DFT results

L21 Fe₂TiGe by RPA@r2SCAN => enthalpy of formation -0.4 eV/atom
AuAlF₆ (space group R3̄, no. 148) by SevenNet-l3i5 (machine-learned potential) => enthalpy of formation -2.2 eV/atom
Pb2SnZnTe4 (space group P4/mmm) by r2SCAN => enthalpy of formation -0.3 eV/atom
Ru4Co2PtNi (space group Amm2) by r2SCAN+rVV10 (remark: doubtful: it includes the strain energy of another functional's geometry) => enthalpy of formation 0.1 eV/atom
AlIn₅N₄Sb₂ (space group P3m1, no. 156) by r2SCAN => enthalpy of formation -0.2 eV/atom
AuCr₂N (space group Pmmn, no. 59) by r2SCAN (remark: not the ground state; doubtful: it includes the strain energy of another functional's geometry) => enthalpy of formation 0.0 eV/atom
pentacopper silicide (space group P6̄2m, no. 189) by HSE06 (remark: doubtful: it includes the strain energy of another functional's geometry) => enthalpy of formation 0.0 eV/atom
PtZr₂S₆ (space group P3̄m1, no. 164) by r2SCAN+D3(BJ) => enthalpy of formation -1.4 eV/atom
NiZn₂K₃Na₃O₆ (space group P31m, no. 157) by vdW-DF2 (remark: doubtful: it includes the strain energy of another functional's geometry) => enthalpy of formation -1.3 eV/atom
Pb₂Co (space group Fddd, no. 70) by r2SCAN (remark: doubtful: it includes the strain energy of another functional's geometry) => enthalpy of formation 0.3 eV/atom
Ge₂SeTe (space group Cm, no. 8) by LDA => enthalpy of formation -0.2 eV/atom
GaPt₂Cr (space group P4/mmm, no. 123) by r2SCAN => enthalpy of formation -0.5 eV/atom
Ba3V2O7 (space group I4/mmm), spins ferromagnetic by r2SCAN => enthalpy of formation -3.0 eV/atom
Ti₃Cr₂O₈ (space group C2/m, no. 12) by PBEsol => enthalpy of formation -2.6 eV/atom
Mg₂CdSSe₂ (space group Imm2, no. 44) by PBEsol => enthalpy of formation -1.0 eV/atom
Bi₂Ba (space group C2/m, no. 12) by r2SCAN+SOC => enthalpy of formation -0.7 eV/atom
Ir₂USi₂ (space group I4/mmm, no. 139) by rVV10 (remark: doubtful: it includes the strain energy of another functional's geometry) => enthalpy of formation -0.7 eV/atom
U2RhCd8 (space group P4/mmm) by r2SCAN => enthalpy of formation 0.2 eV/atom
triuranium silicide (space group I4/mmm, no. 139) by r2SCAN => enthalpy of formation -0.2 eV/atom; vs experiment: U3Si (I4/mcm): formation enthalpy -105 kJ/mol (at 298 K, by calorimetry)
Ga₂Ir₂Mg (space group P4/mbm, no. 127) by r2SCAN => enthalpy of formation -0.5 eV/atom
monoclinic barium bismuthate (space group C2/m, no. 12) by rSCAN (remark: doubtful: it includes the strain energy of another functional's geometry) => enthalpy of formation -2.1 eV/atom
FeCrNb₄B₄ (space group P4/m, no. 83) by SCAN+rVV10 (remark: doubtful: it includes the strain energy of another functional's geometry) => enthalpy of formation -0.6 eV/atom
Zn₄Ru₂Lu₃ (space group C2/m, no. 12) by r2SCAN => enthalpy of formation -0.4 eV/atom
AgAlTe2 (space group Amm2) by PBEsol (remark: doubtful: it relaxed to a cell whose proportions differ from the given one's by over 8%) => enthalpy of formation -0.2 eV/atom
Ir₆Hf₃TiY₂ (space group Immm, no. 71) by rVV10+SOC => enthalpy of formation -0.8 eV/atom
SnZrS2Se2 (space group C2/m) by r2SCAN+rVV10 (remark: doubtful: it includes the strain energy of another functional's geometry) => enthalpy of formation -1.0 eV/atom
Cd₄S₃Te (space group C2/c, no. 15) by PET-OMat-S (machine-learned potential) => enthalpy of formation -0.4 eV/atom
SiSe2 (space group P63/mmc) by PBEsol+D3(BJ) => enthalpy of formation -0.1 eV/atom; vs experiment: SiSe2 (phase not stated): formation enthalpy -177.6 kJ/mol, or -0.6136 eV/atom (single crystal, 298.15 K, fluorine combustion calorimetry)
Ga₂Fe₃Mn₃ (space group Pmmm, no. 47) by MACE-MPA-0 (machine-learned potential) => enthalpy of formation -0.1 eV/atom
CaAu3Ga (space group I4mm) by PBEsol => enthalpy of formation -0.5 eV/atom
Al₃Ga₂InAs₆ (space group R3, no. 146) by PET-MAD-S 1.6+D3(BJ) (machine-learned potential) => enthalpy of formation -0.5 eV/atom
SnPt₆W (space group P4/mmm, no. 123) by MACE-MPA-0 (machine-learned potential) => enthalpy of formation -0.3 eV/atom